{"compound": "Cs2F6Pb", "space_group": "P-3m1", "method": "B1WC", "computed width of the largest electronic gap close to EF [eV]": 5.549, "computed E_gap (HOMO-LUMO) [eV]": 5.549}
{"compound": "InSe3", "space_group": "P1", "method": "HLE16", "computed width of the largest electronic gap close to EF [eV]": 1.122, "computed E_gap (HOMO-LUMO) [eV]": 1.122}
{"compound": "Ag2BaF8Ti", "space_group": "P2/m", "system": "Ti-site In, on 1 of 4 sublattice sites", "method": "DD-r2SCANH", "computed width of the largest electronic gap close to EF [eV]": 4.209, "computed E_gap (HOMO-LUMO) [eV]": 1.018, "M_tot per cell [μB]": 1, "highest spin magnetic moment among all atomic sites [μB]": 0.165}
{"compound": "MgHgI2", "space_group": "P63/mmc", "system": "Cl substituting for I, 6.25% Cl", "method": "DD-r2SCANH", "remark": "doubtful: the cells may differ in a second way, such as a distortion that only some of them made, so their differences needn't come from the stated change", "computed width of the largest electronic gap close to EF [eV]": 4.665, "computed E_gap (HOMO-LUMO) [eV]": 4.665}
{"compound": "thortveitite-type Ge2O7Sc2", "method": "PBE0", "computed width of the largest electronic gap close to EF [eV]": 7.094, "computed E_gap (HOMO-LUMO) [eV]": 7.094}
{"compound": "ordered CdSe0.5Te0.5", "space_group": "Pmc2_1", "system": "Se-site S, on 1 of 8 sublattice sites", "method": "hybrid DFT (HSE06)", "computed width of the largest electronic gap close to EF [eV]": 1.406, "computed E_gap (HOMO-LUMO) [eV]": 1.406}
{"compound": "AgBiCr2O8", "space_group": "I-4", "method": "TASK", "computed width of the largest electronic gap close to EF [eV]": 1.564, "computed E_gap (HOMO-LUMO) [eV]": 1.564}
{"compound": "Ca3OSi", "space_group": "Imma", "system": "Ca-site K (11-fold site), on 1 of 18 sublattice sites", "expt.": "undoped Ca3OSi (Imma): band gap = 0.87 eV (powder, diffuse reflectance)", "method": "hybrid DFT (HSE06)", "computed width of the largest electronic gap close to EF [eV]": 0.461, "computed E_gap (HOMO-LUMO) [eV]": 0.000}